First-principles data

double perovskite Sr2CaTeO6
functional: HSE
calculated Eg^dir: 5.57 eV
calculated electronic band gap Eg with SOC included: 5.47 eV
mass density: 5.24 g/cm3
decomposition energy ΔEd (compound minus competing phases): -32 meV per atom
experiment: band gap 3.75 eV (monoclinic double perovskite, ceramic, UV-vis diffuse reflectance)

HfSnO3 (Amm2)
functional: HSE
calculated Eg^dir: 3.39 eV

CuGeAsTe (I2_12_12_1)
functional: HSE
calculated Eg^dir: 0.49 eV
calculated electronic band gap Eg with SOC included: 0.35 eV

NaInSe2 (R-3m), ISPIN = 1
functional: r2SCAN+rVV10
calculated Eg^dir: 1.73 eV

Cu2CdGeS4 (I-42m)
functional: HSE
calculated Eg^dir: 1.60 eV
calculated electronic band gap Eg with SOC included: 1.60 eV
experiment: Cu2CdGeS4 (Pmn21): band gap 2.04 eV (powder, external quantum efficiency edge); Cu2CdGeS4 (orthorhombic, Pmn21): band gap 2.05 eV

InSb2S4I (C2/m)
functional: HSE06+D3
calculated Eg^dir: 2.11 eV
calculated electronic band gap Eg with SOC included: 1.97 eV
mass density: 5.17 g/cm3
decomposition energy ΔEd (compound minus competing phases): 19 meV per atom

YNbN2 (P63/mmc)
functional: HSE
calculated Eg^dir: 0.76 eV
calculated electronic band gap Eg with SOC included: 0.35 eV

spiroffite-type Co2Te3O8
functional: GGA-PBEsol
calculated Eg^dir: 0.39 eV